orthorhombic LaGaO3 (Pnma): theory against experiment

Static dielectric constant: experiment: 26 (low-frequency dielectric measurement); 27 (by microwave measurement, on a polycrystal); 25 (perovskite, 298 K) | calculated: r2SCAN+D4 26.35; B3LYP 28.2; r²SCAN 27.02; RPBE 32.2; PBE+D3 27.5; HSE06 26; r2SCAN+D3 26.2; revPBE 31.4; LDA 26; HSE06+D3 23.9; PBE0 25.9; r2SCAN0 24.9; GGA-PBEsol 27.1; GGA-PBE 29.6
Band gap: experiment: 4.4 eV (orthorhombic perovskite) | calculated: optB88-vdW 3.45 eV; r²SCAN 4.39 eV; BLYP 2.99 eV; GGA-PBEsol 3.68 eV; vdW-DF3-opt2 3.55 eV; HSE06 5.45 eV; GW (G0W0@r2SCAN) 5.80 eV; GGA-PBE 3.33 eV; PBE0 6.19 eV; r2SCAN0 6.84 eV; G0W0@HSE06, on the r2SCAN structure 6.40 eV; LDA 3.54 eV; rVV10 3.09 eV; MS-PBEl 4.02 eV
Thermal expansion at 300 K: experiment: 10.55 10⁻⁶/K (orthorhombic, 298 K); 9 10⁻⁶/K (orthorhombic) | calculated: fully quasi-harmonic phonons in HSE06 (with r2SCAN's k-mesh correction) 7.7 10⁻⁶/K; first-order quasi-harmonic phonons in HSE06 (with r2SCAN's k-mesh correction) 7.4 10⁻⁶/K